Q: What does GFN1-xTB (tight binding) give for wurtzite InAs (P63mc) (remark: without LO-TO splitting)?
A: The highest-frequency Γ mode without LO–TO splitting is 232 1/cm.
In experiments on InAs (P63mc), the highest zone-centre phonon is 217.2 cm⁻¹ (nanostructure, 78 K, Raman scattering).

Task: estimate the PBEsol result for cubic Mg2TiO4 (Fd-3m) (with the lattice vectors of Mg2SiO4) (remark: without LO-TO splitting).
Answer: highest-frequency Γ mode without LO–TO splitting 864 1/cm
Measurements on unstrained Mg2TiO4 (alloy, Fd-3m) find a highest zone-centre phonon of 728 cm⁻¹ (Raman spectroscopy).

Q: What does r2SCAN give for cubic Hf3SnO8 (P-43m) (remark: without LO-TO splitting)?
A: The highest-frequency Γ mode without LO–TO splitting is 735 1/cm.

Task: estimate the PBEsol result for cubic CsKSe (F-43m) (remark: without LO-TO splitting).
Answer: highest-frequency Γ mode without LO–TO splitting 101 1/cm

Q: What does LDA give for rhombohedral MgZnHf2O6 (R3) (remark: without LO-TO splitting)?
A: The highest-frequency Γ mode without LO–TO splitting is 680 1/cm.

Q: What does vdW-DF-cx give for rock-salt RbH (Fm-3m) ((001)-plane biaxial strain: -0.75%) (remark: without LO-TO splitting)?
A: The highest-frequency Γ mode without LO–TO splitting is 452 1/cm.

Q: What does PET-OMat-S (machine-learned potential) give for orthorhombic GaAlNP (Pmm2) (remark: without LO-TO splitting)?
A: The highest-frequency Γ mode without LO–TO splitting is 547 1/cm.

Q: What does rigid-ion Morse (force field) give for LiNbO3-type MgSnO3 (-1% strain applied along the [0001] axis) (remark: without LO-TO splitting)?
A: The highest-frequency Γ mode without LO–TO splitting is 802 1/cm.